First-principles data

compound; symmetry; system; functional; volume [A^3/atom]; lab value
AuAlS2; I-42d; -; rSCAN; 20.7; -
orthorhombic SrRh₂Sn₂; Fmmm; -; r2SCAN meta-GGA; 22.7; -
tetragonal Au₂CdSiSe₄; I4̄2m; -; r2SCAN meta-GGA; 25.3; -
Sr4Zn; I4/m; -; vdW-DF3-opt1; 40.9; -
monoclinic CaMg₃H₄As₄; P2; -; DFT (PBEsol); 18.3; -
tetragonal Sc₅Co₄Ni; P4/mmm; +2.4% uniaxial strain along [100]; HISS; 17.1; -
tetragonal LuRhAu₂; P4/mmm; -; HISS; 17.5; -
AgMnInTe3; P1; -1.5% biaxial strain in the (100) plane; PET-OMat-S (machine-learned potential); 33.4; -
hexagonal GaBr₂I; P6₃/mmc; -0.5% biaxial strain in the (11-20) plane; DFT (PBEsol); 38.8; -
K3RbS2; P-4m2; at 0.5 GPa; DFT-LDA; 31.6; -
monoclinic Al₄NPSb₂; Pm; -; DFT (PBEsol); 20.9; -
orthorhombic YRhIn₂; Cmcm; +0.8% biaxial strain in the (100) plane; r2SCAN+SOC; 21.8; -
LaInOSe2; Aem2; -; DFT (PBEsol); 22.4; -
triclinic SnPb₃Ge₄Si₄; P1; -; HSE06 hybrid DFT; 26.5; -
triclinic SnSi₃S₄Te₄; P1; -; r2SCAN+rVV10; 30.3; -
HgIn2SeTe3; P1; -; vdW-DF-cx; 33.5; -
rhombohedral SrNi₂Al; R3̄m; -; HSE06 hybrid DFT; 19.6; -
In2CoSn; P63/mmc; -; DFT (PBEsol); 19.9; -
Nb2C; Pnnm; -; DFT (PBEsol); 13.7; -
rhombohedral Cd₂Mg₃S₂Te₃; R3m; -; AM05; 29.8; -
rhombohedral HgO; R3m; -; r2SCAN meta-GGA; 17.3; HgO (Imm2): volume 16.13 Å³/atom (diffraction)
rhombohedral Sc₂In₂AlN₅; R3m; -; DFT (PBEsol); 11.2; -
hexagonal MgAgBi; P6₃mc; -; r2SCAN meta-GGA; 24.6; -
Cd5Sn3Se8; R-3m; +3% biaxial strain in the (0001) plane; DFT (PBEsol); 24.4; -